First-principles data

FeGaMnNb (F-43m) by r2SCAN meta-GGA => electrons per atom (filled shells, Nb 4d) 4.5, band centre from the Fermi level (filled shells, Nb 4d) -2.59 eV, electrons per atom (filled shells, Mn 3d) 5.6, band centre from the Fermi level (filled shells, Mn 3d) -2.91 eV, electrons per atom (filled shells, Fe 3d) 6.7, band centre from the Fermi level (filled shells, Fe 3d) -2.65 eV
Pt2Sc (C2/m) by r2SCAN meta-GGA => states at the Fermi level 0.43 per eV per atom
InPS4 (P-42c) by r2SCAN+rVV10 => volume 26.0 Å³/atom; vs experimental value: InPS4 (I-4): volume 23.87 Å³/atom (diffraction)
Ir5SnZr2 (Pbam) by r2SCAN meta-GGA => volume 16.3 Å³/atom
CuLiO8Y4 (Cmmm) by r2SCAN meta-GGA => hole mass (along a) 0.73 m_e, hole mass (along c) 0.73 m_e, hole mass (along b) 31 m_e
As2ScTi2Zr (I4mm) by r2SCAN meta-GGA => mean Bader basin volume (Sc) 11.7 Å³, mean Bader basin volume (Zr) 17.0 Å³, mean Bader basin volume (Ti) 13.3 Å³, mean Bader basin volume (As) 25.7 Å³
EuGe2K4Se6 (C2) by r2SCAN+rVV10 shifted to the HSE06 gap => calculated onset above band gap 0.18 eV, onset of direct absorption at 10 per μm 2.97 eV, direct absorption at 589 nm 0.043 per μm, efficiency of an ideal solar cell 0.5 μm thick by direct absorption 14.8 %
CdMn7O12 (Im-3) by r2SCAN+U => calculated band gap 0.00 eV
C2H5O3Re (P2_1/c) by r2SCAN+rVV10 => volume 10.4 Å³/atom; vs experimental value: volume 11.16 Å³/atom (150 K, diffraction)
CdGeSe4Tl2 (I-42m) by r2SCAN+rVV10 => energy above hull 0.0 meV/atom, cohesive energy 3.14 eV/atom, density 7.01 g/cm³, formation energy with spin-orbit coupling -0.488 eV/atom; vs experimental value: density 6.995 g/cm³ (tetragonal, calculated from X-ray lattice parameters)
AlPtTiZn (F-43m) by r2SCAN meta-GGA => interband ε2 (0.5 eV) 11, interband ε2 (0.75 eV) 11, interband ε2 (1 eV) 5.6, interband ε2 (1.25 eV) 8.9, interband ε2 (1.5 eV) 36, interband ε2 (2 eV) 19
BiSnSr4 (P4/mmm) by r2SCAN meta-GGA => mean Bader charge (Sr) 1.29 e, mean Bader charge (Sn) -2.82 e, mean Bader charge (Bi) -2.33 e
Bi5O9Sr (P1) by r2SCAN+rVV10 => mean Bader basin volume (Sr) 16.9 Å³, mean Bader basin volume (Bi) 19.8 Å³, mean Bader basin volume (O) 15.6 Å³
Au3In4PtSr2 (P-4m2) by r2SCAN meta-GGA => reflectance (450 nm) 60 %, reflectance (550 nm) 70 %, reflectance (633 nm) 73 %, reflectance (650 nm) 73 %
Hg2TaV2S6 (P-1) by r2SCAN+rVV10 => plasma frequency 2.14 eV, rms Fermi velocity 3.44 ×10⁵ m/s, resistivity times mean free path 56.2 ×10⁻¹⁶ Ω m², lowest plasma frequency 0.71 eV, highest plasma frequency 3.50 eV, resistivity times mean free path along best axis 27.1 ×10⁻¹⁶ Ω m²
C28H26N4O8 (P-1) by HSE06 hybrid DFT => calculated band gap 4.21 eV
Bi3O2(PO4)2 (P-1) by r2SCAN meta-GGA => shear modulus 43.0 GPa, Young's modulus 107 GPa, Poisson ratio 0.25, density 7.17 g/cm³, hydrostatic bulk modulus 68.5 GPa, universal anisotropy index 0.50
Fe2Si2Th (I4/mmm) by r2SCAN meta-GGA (remark: With all its spins parallel, the crystal lies 43 meV per spin above this order in r2SCAN, which is far less than in the model. So its spins don't follow the model, and none of these values can be relied on) => Neel temperature 347 K, mean field temperature 470 K, Curie Weiss temperature -282 K, magnon bandwidth 487 meV, fastest magnon speed 91 km/s
C9H7BrCuN3O2 (P-1) by r2SCAN+rVV10 => mean Bader basin volume (Cu) 15.0 Å³, mean Bader basin volume (C) 9.1 Å³, mean Bader basin volume (O) 17.0 Å³, mean Bader basin volume (N) 12.3 Å³, mean Bader basin volume (H) 4.9 Å³, mean Bader basin volume (Br) 31.7 Å³
HgRb2Se4Sn (I-42m) by r2SCAN+rVV10 => volume 30.0 Å³/atom
AcFeCoB2 (I-4m2) by r2SCAN meta-GGA => interband ε2 (0.5 eV) 27, interband ε2 (0.75 eV) 37, interband ε2 (1 eV) 25, interband ε2 (1.25 eV) 19, interband ε2 (1.5 eV) 20, interband ε2 (2 eV) 15
S3SiSr (C2/m) by r2SCAN + SOC => valence spin splitting 0.00 meV, valence spin splitting coefficient α 0.00 eV Å, conduction spin splitting 0.00 meV, conduction spin splitting coefficient α 0.00 eV Å
C10H12N4O5S (P1) by r2SCAN+rVV10 => elastic constant (C24) 3.8 GPa, elastic constant (C25) -1.2 GPa, elastic constant (C26) -6.6 GPa, elastic constant (C34) 4.0 GPa, elastic constant (C35) 4.0 GPa, elastic constant (C36) 3.4 GPa
CoNi3 (I4/mmm) by r2SCAN meta-GGA => states at the Fermi level per eV per atom of its element (Co 3d) 1.14, states at the Fermi level per eV per atom of its element (Ni 3d) 0.74
ScMn2SiC (Cmcm) by r2SCAN meta-GGA => interband ε2 (0.5 eV) 40, interband ε2 (0.75 eV) 31, interband ε2 (1 eV) 29, interband ε2 (1.25 eV) 26, interband ε2 (1.5 eV) 20, interband ε2 (2 eV) 20
GaTe3Y (Ama2) by r2SCAN+rVV10 => electrons per atom (filled shells, Te 5p) 4.4, band centre from the valence band top (filled shells, Te 5p) -2.11 eV
AuGaRh2 (P4/mmm) by r2SCAN meta-GGA => reflectance (450 nm) 58 %, reflectance (550 nm) 58 %, reflectance (633 nm) 55 %, reflectance (650 nm) 55 %
P2SeY3 (I4/mmm) by r2SCAN meta-GGA => permittivity at 633 nm (ε1) 6.9, permittivity at 633 nm (ε2) 3.5
La7Ni16 (I-42m) by r2SCAN meta-GGA => plasma frequency 1.68 eV, rms Fermi velocity 1.74 ×10⁵ m/s, resistivity times mean free path 33.2 ×10⁻¹⁶ Ω m²
C4Hf3Ti (Cmmm) by r2SCAN meta-GGA => electrons per atom (filled shells, Hf 5d) 2.8, electrons per atom (filled shells, Ti 3d) 2.6, band centre from the Fermi level (filled shells, Ti 3d) -2.75 eV, electrons per atom (filled shells, C 2p) 3.3, band centre from the Fermi level (filled shells, C 2p) -2.87 eV
MgMn6O24P6 (P1) by HSE06 hybrid DFT => sizes of the largest moments within atomic spheres (Mn) 4.12 μB
C2H6FeO6 (P2_1/c) by r2SCAN+U+rVV10 => electron density of states mass 8.6 m_e, effective density of conduction states at 300 K 6.3e+20 per cm³, distance to the next conduction band of its spin 0.11 eV, hole density of states mass 26 m_e, effective density of valence states at 300 K 3.2e+21 per cm³, distance to the next valence band of its spin 0.12 eV